Computed values

dhcp Pd (space group No. 194) by DFT (r2SCAN) (remark: metallic, and in good metals electrons carry most of the heat) → electronic thermal conductivity LσT at 300 K (Wiedemann–Franz) 38 W/(m K), B/G 3.26, longitudinal speed of sound 4.69 km/s, transverse speed of sound 2.19 km/s, mean sound velocity vm 2.46 km/s, T_Debye 297 K, minimum lattice thermal conductivity 0.83 W/(m K); vs expt.: Pd (Fm-3m): Debye temperature = 274 K (compiled low-temperature limit); Pd (cubic, Fm-3m): transverse speed of sound = 2.005 km/s (0 K); Pd (fcc, Fm-3m): longitudinal speed of sound = 4540 m/s (293 K)
TaPt6Ag (space group P4/mmm) by DFT (r2SCAN) → Fermi-level DOS projected onto Ta 5d orbitals (per eV per Ta atom) 0.33, Fermi-level DOS projected onto Pt 5d orbitals (per eV per Pt atom) 0.79, Fermi-level DOS projected onto Ag 4d orbitals (per eV per Ag atom) 0.18
orthorhombic RhPt₆Ge (space group No. 69) by DFT (r2SCAN) → mean imaginary part of the interband dielectric function from 800 to 2500 nm 83
rhombohedral Na₃PtRh₃O₈ (space group No. 166) by r2SCAN + SOC → magnitude of the valence-band spin splitting 0.00 meV, linear spin-splitting coefficient for holes 0.00 eV Å, conduction band spin-splitting energy 0.00 meV, conduction band spin splitting parameter αc 0.00 eV Å
monoclinic GeIrSe (space group No. 4) by DFT (r2SCAN) → per-atom electron population of the occupied Se(4p) states 4.2, mean energy of the filled selenium 4p states measured from the valence band edge -4.16 eV
monoclinic CsK₂TlI₄ (space group No. 10) by r2SCAN + SOC → magnitude of the valence-band spin splitting 0.00 meV, linear spin-splitting coefficient for holes 0.00 eV Å, conduction band spin-splitting energy 0.00 meV, conduction band spin splitting parameter αc 0.00 eV Å
tetragonal Sr₂Cu₃AuSn₄ (space group No. 115) by DFT (r2SCAN) → plasma energy 5.45 eV, vF,rms 8.41 ×10⁵ m/s, ρ0 × λ 14.4 ×10⁻¹⁶ Ω m², ωp,min 4.53 eV, Drude plasma energy (maximum over directions) 5.85 eV, ρ0λ along the best axis 12.4 ×10⁻¹⁶ Ω m²
Na2Cu7O2(SeO3)4Cl4 (space group P-1) by hybrid DFT (HSE06) → theoretical electronic band gap 3.2 eV
Hf2PdZn16 (space group R3m) by DFT (r2SCAN) → CIE L* 78, redness (a*) 2, CIE b* 1, colour coordinate C* (CIELAB) 2
rhombohedral Fe₄CoAl₂ (space group No. 166) by DFT (r2SCAN) → heat of formation -0.2 eV per atom
cubic Co₃Ge₇ (space group No. 229) by DFT (r2SCAN) → per-atom electron population of the occupied Co(3d) states 8.0, occupied Co 3d band centre relative to EF -2.39 eV, per-atom electron population of the occupied Ge(4s) states 1.5, occupied Ge 4s band centre relative to EF -8.80 eV, per-atom electron population of the occupied Ge(4p) states 2.6, occupied Ge 4p band centre relative to EF -4.48 eV
monoclinic CoPSe (space group No. 14) by DFT (r2SCAN) → conduction-band density-of-states effective mass 2.2 m0, conduction band effective density of states Nc at 300 K 8e+19 cm^-3, energy separation between the two lowest conduction bands 0.00 eV, hole effective mass 0.39 m0, hole density-of-states effective mass 0.67 m0, 300 K effective density of valence-band states NV 1.4e+19 cm^-3
trigonal CsHgUBr₆ (space group No. 163) by r2SCAN+U → heat of formation -1.4 eV per atom
orthorhombic HfAlGe (space group No. 63) by DFT (r2SCAN) → volume 18 Å3/atom
tetragonal Li₂UPuF₈ (space group No. 82) by r2SCAN+U → U spin moment magnitude (with SOC) 2.42 Bohr magnetons, Pu spin moment magnitude (with SOC) 4.30 Bohr magnetons, net spin moment with SOC 1.95 μB per formula unit
tetragonal LiSrAgGeS₄ (space group No. 82) by DFT (r2SCAN) → avg. Bader vol. (Li) 3.8 Å³, avg. Bader vol. (Ag) 21.9 Å³, avg. Bader vol. (Sr) 19.4 Å³, avg. Bader vol. (Ge) 12.2 Å³, avg. Bader vol. (S) 29.2 Å³
triclinic C₇H₁₁NO₄S (space group No. 2) by r2SCAN+rVV10 → E_above_hull 142 meV atom⁻¹, crystal binding energy relative to isolated atoms 4.59 eV per atom, D_calc 1.61 g/cm^3
rhombohedral CaAu₂Zn₂Ga₂ (space group No. 166) by DFT (r2SCAN) → width of the photon-energy range with hyperbolic dispersion 0.00 eV, mean imaginary part of the interband dielectric function from 800 to 2500 nm 41
orthorhombic Ba₂ReO₅ (space group No. 62) by hybrid DFT (HSE06) → theoretical electronic band gap 1.3 eV
orthorhombic Sc₇Ag₂Te₂ (space group No. 44) by DFT (r2SCAN) → shortest Sc–Ag bond length 2.73 Å, shortest Sc–Te bond length 2.93 Å
monoclinic BaSi₇N₁₀ (space group No. 7) by r2SCAN shifted to the HSE06 gap → direct absorption edge (α = 1 μm⁻¹) 5.86 eV, theoretical absorption onset energy minus bandgap 0.58 eV, direct absorption edge (α = 10 μm⁻¹) 6.09 eV, optical absorption coefficient for vertical transitions at a wavelength of 589 nm 0.00 per μm, ideal solar cell efficiency for a 0.5 μm thick absorber with direct absorption only 0.0 %
monoclinic Ba₂SnP₂ (space group No. 14) by r2SCAN+rVV10 shifted to the HSE06 gap → refractive index n (λ → ∞) 3.36, high-frequency dielectric constant 11.3, index of refraction at 589 nm 3.79, birefringence in the long-wavelength limit 0.208, Δn(589 nm) 1.024, direct absorption edge (α = 1 μm⁻¹) 0.89 eV
orthorhombic ordered Hf₀.₅Ti₀.₅Nb₇ (space group No. 65) by DFT (r2SCAN) → avg. Bader vol. (Hf) 16.9 Å³, avg. Bader vol. (Ti) 12.5 Å³, avg. Bader vol. (Nb) 18.7 Å³
ScAu5Zn6 (space group Immm) by DFT (r2SCAN) → electronic density of states N(EF) with SO coupling 0.28 per eV per atom
tetragonal Th₂Al (space group No. 140) by DFT (r2SCAN) → elastic constant C11 106 GPa, elastic constant C12 44.5 GPa, elastic constant C13 62.0 GPa, elastic constant C33 78.5 GPa, elastic constant C44 40.5 GPa, elastic constant C66 40.7 GPa
NaLaCu2F8 (space group I422) by DFT (r2SCAN) → net magnetization 0.0 μB/atom
tetragonal YAu₂Zn₆ (space group No. 123) by DFT (r2SCAN) → CIE L* 86, redness (a*) -2, CIE b* 4, colour coordinate C* (CIELAB) 5
Sc4NS2 (space group Cmmm) by DFT (r2SCAN) → avg. Bader vol. (Sc) 14.0 Å³, avg. Bader vol. (N) 16.3 Å³, avg. Bader vol. (S) 26.1 Å³
rhombohedral KLu(SeO₄)₂ (space group No. 148) by DFT (r2SCAN) → volume 15 Å3/atom
tetragonal La₆Fe₉Al₅ (space group No. 140) by DFT (r2SCAN) → Fermi-level DOS projected onto La 5d orbitals (per eV per La atom) 0.96, Fermi-level DOS projected onto La 4f orbitals (per eV per La atom) 0.11, Fermi-level DOS projected onto Fe 3d orbitals (per eV per Fe atom) 0.77, Fermi-level DOS projected onto Al 3p orbitals (per eV per Al atom) 0.38
monoclinic La₃CTe (space group No. 11) by r2SCAN+rVV10 → net spin moment with SOC 0.83 μB per formula unit
triclinic KLiCuBr₄ (space group No. 2) by r2SCAN+rVV10 → heat of formation -1.2 eV per atom